{"formula": "monoclinic SnHfGe₂O₇", "sg": "C2, no. 5", "xc": "HSE06", "lattice constant a [Å]": 7.201, "lattice constant b [Å]": 8.766, "lattice constant c [Å]": 4.859}
{"formula": "tetragonal Y₂Pt₃PdGa₄", "sg": "P4̄m2, no. 115", "xc": "r²SCAN", "lattice constant a [Å]": 4.160, "lattice constant c [Å]": 10.59}
{"formula": "cubic FeCo₂Ga", "sg": "Fm3̄m, no. 225", "case": "Sn replacing Fe, on 1 of 8 sublattice sites", "xc": "r²SCAN", "lattice constant a [Å]": 5.713, "mean distance from the doped site to its 8 nearest neighbours [Å]": 2.535, "change in volume per atom [%]": 2.222}
{"formula": "tetragonal Pb₂HfRuO₆", "sg": "I4/m, no. 87", "xc": "r²SCAN", "lattice constant a [Å]": 5.673, "lattice constant c [Å]": 8.134}
{"formula": "triclinic Cu₂WO₄", "sg": "P1̄, no. 2", "xc": "r²SCAN", "lattice constant a [Å]": 5.861, "lattice constant b [Å]": 7.895, "lattice constant c [Å]": 8.140}
{"formula": "trigonal TiNbSi", "sg": "P31m, no. 157", "case": "Mg replacing Ti, on 1 of 9 sublattice sites", "xc": "r²SCAN", "lattice constant a [Å]": 6.812, "lattice constant c [Å]": 3.555, "mean distance from the doped site to its 12 nearest neighbours [Å]": 2.855, "change in volume per atom [%]": 0.171}
{"formula": "Al2TiO5", "sg": "Cmc21", "case": "Si substituting for Al (site 1 of 2), 1 in 12", "xc": "r²SCAN", "lattice constant a [Å]": 3.614, "lattice constant b [Å]": 9.457, "lattice constant c [Å]": 9.531, "mean distance from the doped site to its 6 nearest neighbours [Å]": 1.897, "change in volume per atom [%]": -0.090}
{"formula": "trigonal MoN", "sg": "P3m1, no. 156", "case": "Sn replacing Mo, on 1 of 18 sublattice sites", "xc": "r²SCAN", "lattice constant a [Å]": 2.875, "lattice constant c [Å]": 2.879, "mean distance from the doped site to its 6 nearest neighbours [Å]": 2.342, "change in volume per atom [%]": 2.248}
{"formula": "monoclinic Ga₅Al₃P₆As₂", "sg": "Cm, no. 8", "case": "C replacing P (site 4 of 6), on 1 of 12 sublattice sites", "xc": "r²SCAN", "lattice constant a [Å]": 12.80, "lattice constant b [Å]": 3.833, "lattice constant c [Å]": 13.46, "mean distance from the doped site to its 4 nearest neighbours [Å]": 2.030, "change in volume per atom [%]": -2.927}
{"formula": "orthorhombic CuNiIrS₄", "sg": "Imma, no. 74", "case": "Al replacing Ir, on 1 of 4 sublattice sites", "xc": "r²SCAN", "lattice constant a [Å]": 6.846, "lattice constant b [Å]": 6.903, "lattice constant c [Å]": 9.660, "mean distance from the doped site to its 6 nearest neighbours [Å]": 2.365, "change in volume per atom [%]": -0.132}
{"formula": "SrSiAs2", "sg": "I-42d", "xc": "HSE06", "lattice constant a [Å]": 7.084, "lattice constant c [Å]": 8.098, "density [g/cm³]": 4.340, "mean distance to the nearest neighbour [Å]": 2.543, "shortest distance between two atoms [Å]": 2.344}
{"formula": "trigonal In₂GaAl₃As₆", "sg": "P31m, no. 157", "case": "Tl replacing Al, on 1 of 9 sublattice sites", "xc": "r²SCAN", "lattice constant a [Å]": 7.143, "lattice constant c [Å]": 6.778, "mean distance from the doped site to its 4 nearest neighbours [Å]": 2.681, "change in volume per atom [%]": 1.542}
{"formula": "ilmenite NiTiO3", "sg": "R-3", "case": "Mo substituting for Ni, 1 in 8", "xc": "r²SCAN", "remark": "not the ground state", "lattice constant a [Å]": 5.042, "lattice constant c [Å]": 13.84, "mean distance from the doped site to its 6 nearest neighbours [Å]": 2.090, "change in volume per atom [%]": 1.545}
{"formula": "monoclinic Nb₆Si₅", "sg": "C2/c, no. 15", "case": "Zr replacing Nb (8-fold site), on 1 of 24 sublattice sites", "xc": "r²SCAN", "lattice constant a [Å]": 9.491, "lattice constant b [Å]": 16.82, "lattice constant c [Å]": 5.216, "mean distance from the doped site to its 8 nearest neighbours [Å]": 2.679, "change in volume per atom [%]": 0.661}
{"formula": "tetragonal PbO", "case": "Ti replacing Pb, on 1 of 16 sublattice sites", "xc": "r2SCAN+rVV10", "lattice constant a [Å]": 3.970, "lattice constant c [Å]": 4.948, "mean distance from the doped site to its 4 nearest neighbours [Å]": 1.939, "change in volume per atom [%]": -1.683}
{"formula": "tetragonal La₄Cu₄O₄SSe₃", "sg": "P4mm, no. 99", "xc": "HSE06", "lattice constant a [Å]": 5.717, "lattice constant c [Å]": 8.790}
{"formula": "trigonal Ti₈Si₂C₃N₃", "sg": "P3̄m1, no. 164", "xc": "r²SCAN", "lattice constant a [Å]": 3.028, "lattice constant c [Å]": 22.57}
{"formula": "hexagonal MgGa₂", "sg": "P6₃/mmc, no. 194", "xc": "r²SCAN", "lattice constant a [Å]": 4.291, "lattice constant c [Å]": 6.907, "density [g/cm³]": 4.939, "mean distance to the nearest neighbour [Å]": 2.663, "shortest distance between two atoms [Å]": 2.580, "lab value": "a = 4.343, c = 6.982 Å (diffraction)"}
{"formula": "monoclinic Rb₂CaZn₂S₄", "sg": "C2/m, no. 12", "case": "Al replacing Zn, on 1 of 8 sublattice sites", "xc": "r²SCAN", "lattice constant a [Å]": 15.28, "lattice constant b [Å]": 4.071, "lattice constant c [Å]": 7.787, "mean distance from the doped site to its 4 nearest neighbours [Å]": 2.287, "change in volume per atom [%]": 1.149}
{"formula": "cubic double perovskite Ba₂UZnO₆", "case": "Sr replacing Ba, on 1 of 8 sublattice sites", "xc": "HSE06", "lattice constant a [Å]": 8.372, "mean distance from the doped site to its 12 nearest neighbours [Å]": 2.928, "change in volume per atom [%]": -0.672}
{"formula": "Cu2Sn3", "case": "(0001) film, about 13 Å thick", "xc": "PBEsol", "lattice constant a [Å]": 4.321, "mean distance to the nearest neighbour [Å]": 2.623, "height between the outermost atoms [Å]": 10.74}
{"formula": "9R-BaRuO₃", "case": "Bi replacing Ru (site 1 of 2), on 1 of 6 sublattice sites", "xc": "r²SCAN", "lattice constant a [Å]": 5.754, "lattice constant c [Å]": 23.00, "mean distance from the doped site to its 6 nearest neighbours [Å]": 2.307, "change in volume per atom [%]": 6.790}
{"formula": "Nb9Te17Se", "sg": "Cm", "xc": "r²SCAN", "lattice constant a [Å]": 15.08, "lattice constant b [Å]": 11.05, "lattice constant c [Å]": 9.566}
{"formula": "trigonal Sn₅Ge₇Si₄", "sg": "P3m1, no. 156", "case": "In replacing Sn (next to 4 Ge), on 1 of 15 sublattice sites", "xc": "r²SCAN", "lattice constant a [Å]": 4.145, "lattice constant c [Å]": 27.55, "mean distance from the doped site to its 4 nearest neighbours [Å]": 2.590, "change in volume per atom [%]": -0.343}
{"formula": "orthorhombic RuIr₅", "sg": "Cmmm, no. 65", "xc": "r²SCAN", "lattice constant a [Å]": 3.832, "lattice constant b [Å]": 11.50, "lattice constant c [Å]": 3.833, "density [g/cm³]": 20.88, "mean distance to the nearest neighbour [Å]": 2.696, "shortest distance between two atoms [Å]": 2.691}
{"formula": "hexagonal LaZnSi", "sg": "P6̄m2, no. 187", "xc": "r²SCAN", "lattice constant a [Å]": 4.209, "lattice constant c [Å]": 4.424, "density [g/cm³]": 5.686, "mean distance to the nearest neighbour [Å]": 2.715, "shortest distance between two atoms [Å]": 2.430}
{"formula": "orthorhombic CdZn₂S₃", "sg": "Imm2, no. 44", "xc": "HSE06", "lattice constant a [Å]": 3.925, "lattice constant b [Å]": 11.82, "lattice constant c [Å]": 5.597, "density [g/cm³]": 4.339, "mean distance to the nearest neighbour [Å]": 2.379, "shortest distance between two atoms [Å]": 2.348}
{"formula": "trigonal Hf₃NbMn₈", "sg": "P3m1, no. 156", "xc": "PBEsol", "lattice constant a [Å]": 4.813, "lattice constant c [Å]": 7.974}
{"formula": "β-Ti₃Au", "case": "Fe replacing Ti, on 1 of 24 sublattice sites", "xc": "r²SCAN", "remark": "doubtful: the cells may be in different spin or electronic states, so their differences needn't come from the stated change", "lattice constant a [Å]": 5.075, "mean distance from the doped site to its 14 nearest neighbours [Å]": 2.925, "change in volume per atom [%]": -0.510}
{"formula": "L10 PtMn", "case": "Pd replacing Mn, on 1 of 16 sublattice sites", "xc": "PBEsol", "remark": "not the ground state", "lattice constant a [Å]": 2.850, "lattice constant c [Å]": 3.541, "mean distance from the doped site to its 12 nearest neighbours [Å]": 2.744, "change in volume per atom [%]": -0.166}
{"formula": "In3P2As", "sg": "P-4m2", "xc": "r²SCAN", "lattice constant a [Å]": 4.226, "lattice constant c [Å]": 17.90}
{"formula": "orthorhombic TiBrI₂", "sg": "Amm2, no. 38", "xc": "r2SCAN+D3(BJ)", "lattice constant a [Å]": 6.274, "lattice constant b [Å]": 12.04, "lattice constant c [Å]": 7.111}